First-principles data

## Pd2SbTe (P-6m2)
r2SCAN+rVV10 results
formation energy: -0.40 eV atom⁻¹

## Zn2NI (Pnma)
r²SCAN results
formation energy: -0.34 eV atom⁻¹

## Pd2Te (Cmc21)
r²SCAN results
formation energy: -0.28 eV atom⁻¹

## SiSeS (P21/c, #14)
vdW-DF-cx results
formation energy: -0.53 eV atom⁻¹

## Cs2Te (Pnma)
HSE06+D3 results
formation energy: -1.21 eV atom⁻¹
experiment: formation enthalpy -363 kJ/mol, or -1.254 eV per atom (at 298.15 K, by solution calorimetry)

## scandium titanium antimonide ScTiSb (P4/nmm, #129)
r2SCAN+rVV10 results
formation energy: -0.83 eV atom⁻¹

## Ca2Hf7O16 (R-3)
HSE06 results
formation energy: -3.57 eV atom⁻¹

## Zn4O3S (I-42m, #121)
r²SCAN results
formation energy: -1.41 eV atom⁻¹

## LiSc3Ru2 intermetallic (P-3m1, #164)
r²SCAN results
formation energy: -0.42 eV atom⁻¹

## Sb2Te3 (C2/m, #12)
optB86b-vdW results
formation energy: -0.07 eV atom⁻¹
experiment: Sb2Te3 (rhombohedral, R-3m): formation enthalpy -56.5 kJ/mol (298 K)

## YS2 (P21/c)
r²SCAN results
formation energy: -1.99 eV atom⁻¹

## strontium tantalum oxide Sr3Ta2O8 (C2/c, #15)
HSE06 results
formation energy: -3.07 eV atom⁻¹

## thorium zinc germanide ThZnGe2 (I4/mmm, #139)
r2SCAN+rVV10 results
formation energy: -0.57 eV atom⁻¹

## GeSb2Te4 (R3m, #160)
r2SCAN+D4 results
formation energy: -0.10 eV atom⁻¹
experiment: GeSb2Te4 (layered tetradymite-like, R-3m): formation enthalpy -79.14 kJ/mol, or -0.1172 eV/atom (298 K, silver-saturated, extrapolated from 455-505 K, EMF of galvanic cells)

## CdBeGe2N4 (I-4)
r²SCAN results
formation energy: -0.30 eV atom⁻¹

## lanthanum tantalum oxide LaTa4O12 (Im-3m, #229)
r²SCAN results
formation energy: -3.07 eV atom⁻¹

## cobalt rhodium arsenide CoRhAs (Pnma, #62)
r²SCAN results
formation energy: -0.25 eV atom⁻¹

## HfNiSi (Pnma)
r²SCAN results
formation energy: -0.91 eV atom⁻¹

## Zr4CuZn intermetallic (P4/mcc, #124)
r²SCAN results
formation energy: -0.15 eV atom⁻¹

## CrCo6Ga5 (P-3m1)
r²SCAN results
formation energy: -0.14 eV atom⁻¹

## TiVTc2 intermetallic (Fm-3m, #225)
r²SCAN results
formation energy: -0.50 eV atom⁻¹

## Na2Ta4O11 (R-3c)
r²SCAN results
formation energy: -2.99 eV atom⁻¹

## FeLaTeO6 (P-31c, #163)
r²SCAN results
formation energy: -2.10 eV atom⁻¹

## zinc cobalt fluoride ZnCoF6 (R-3, #148)
r²SCAN results
formation energy: -2.11 eV atom⁻¹

## SbSe2 (C2/m, #12)
HSE06 results
formation energy: -0.22 eV atom⁻¹

## PrNi (Cmcm)
r²SCAN results
formation energy: -0.23 eV atom⁻¹
experiment: formation enthalpy -56.2 kJ/mol (CrB type)

## Sc7As2Te2 (Imm2, #44)
r2SCAN+rVV10 results
formation energy: -1.09 eV atom⁻¹

## tantalum cobalt boride Ta2Co6B (Fm-3m, #225)
revTPSS results
formation energy: -0.33 eV atom⁻¹

## tetragonal Cu2S
HSEsol results
formation energy: -0.29 eV atom⁻¹
experiment: Cu2S (phase not stated): formation enthalpy -79.5 kJ/mol

## Al3AgAs2Te2 (P-4m2, #115)
r2SCANh results
formation energy: -0.54 eV atom⁻¹

## HgNa2GeTe4 (I-4, #82)
HSEsol results
formation energy: -0.48 eV atom⁻¹

## Zr4Co2N (Fd-3m)
r²SCAN results
formation energy: -0.72 eV atom⁻¹